According to PBE, A15 V3Ge (space group Pm-3n) has a spin moment at the V site of 0.00 Bohr magnetons. At the PBE level, CaGa2O4 (space group Pna21) (remark: of the electrons alone, at long wavelengths) shows a refractive index n of 1.88 and a linear birefringence of 0.0473. In experiments on CaGa2O4 (phase not stated), the refractive index is 1.778 (at 589 nm, greatest principal value). At the vdW-DF3-opt2 level, BaV6O11 (space group P63/mmc) shows a formation energy of -2.65 eV/atom. According to optB86b-vdW, Al2NiY (space group Cmcm) has a unit cell dimension a of 4.034 angstrom, a b of 10.222 angstrom and a c-axis length of 6.847 angstrom. At the HSE06+D3 level, Cu4KAsS4 (space group P21) shows a unit cell dimension a of 6.455 angstrom, a b of 6.279 angstrom, a c-axis length of 9.365 angstrom and a β angle of 102.73 deg. At the revTPSS level, Mg3SrSiN4 (space group I41/a) shows an atomic volume of 12.6 Å³ per atom. When it is measured, the volume is 12.40 Å³/atom (293 K, diffraction). At the r2SCANh level, Y-124 (Cu4YBa2O8) shows a formation energy of -1.89 eV/atom. At the r2SCAN level, KEuSiS4 (space group P21) shows a unit cell dimension a of 6.569 angstrom, a b of 6.721 angstrom, a c-axis length of 8.583 angstrom and a β angle of 107.27 deg. At the r2SCAN level, perovskite CaCsCl3 shows a unit cell dimension a of 5.407 angstrom. When it is measured, a = 5.399 Å (cubic perovskite, 260 K, neutron powder diffraction). According to r2SCAN, rock-salt CaTe (space group Fm-3m) has a bulk modulus of 40 GPa. In experiments on it, the bulk modulus is 42 GPa (powder). At the HSE06, corrected for spin-orbit coupling level, BaTe4O9 (space group C2/c) shows a formation energy of -1.31 eV/atom. According to HSE06, corrected for spin-orbit coupling, BaCuTeF (space group P4/nmm) has a computed Eg^dir of 1.80 eV. When it is measured, the band gap is 2.3 eV (P4/nmm, 298 K, bulk). At the HISS level, CsCl-type TlCl (on the r2SCAN+rVV10 structure) shows a computed Eg^dir of 3.00 eV. Measurements on it find a smallest direct gap of 3.41 eV (CsCl structure, 4.2 K, X6+ to X6-). According to revPBE, almandine garnet Al2Fe3Si3O12 has a spin moment at the Fe site of 3.48 Bohr magnetons. At the RPA level, B2 GaRh (space group Pm-3m) (on the r2SCAN structure) shows a formation energy of -0.74 eV/atom. In the lab, it shows a formation enthalpy of -146 kJ/mol (give or take 0.024, by direct synthesis calorimetry). According to DD-r2SCANH with spin-orbit coupling, Bi12SiO20 (space group I23) (on the r2SCAN structure) has a computed electronic band gap of 3.73 eV. In experiments on it, the band gap is 3.25 eV (sillenite, single crystal). At the rVV10 level, cubic BaZrO3 (space group Pm-3m) shows an elastic stiffness coefficient c33 of 297 GPa, an elastic stiffness coefficient c44 of 84.5 GPa and an elastic stiffness coefficient c66 of 84.5 GPa. According to revPBE, Ag2GeS3 (space group Cmc21) has an atomic volume of 23.8 Å³ per atom. Measurements on it find a volume of 22.06 Å³/atom (diffraction). According to RPBE, YB6 (space group Pm-3m) has an atomic volume of 10.0 Å³ per atom. According to LDA, Tl2TeBr6 (space group P4/mnc) has an atomic volume of 29.8 Å³ per atom. Experimentally, Tl2TeBr6 (P4/mnc) has a volume of 33.10 Å³/atom (diffraction). At the B3LYP level, NiPr (space group Cmcm) shows a formation energy of -0.42 eV/atom. When NiPr (Cmcm) is measured, the formation enthalpy is -56.2 kJ/mol, or -0.291 eV/atom (CrB type). According to r2SCAN+D3, YLiF4 (space group I41/a) has a bulk modulus of 90 GPa. When YLiF4 (I41/a) is measured, the bulk modulus is 81 GPa. At the HSE06 level, T′-CuNd2O4 (space group I4/mmm) (remark: 4f levels left out) shows a computed Eg^dir of 2.79 eV. At the r2SCAN0 level, rock-salt NaBr (space group Fm-3m) shows a formation energy of -1.87 eV/atom. In experiments on it, the formation enthalpy is -361 kJ/mol (cubic, 298 K).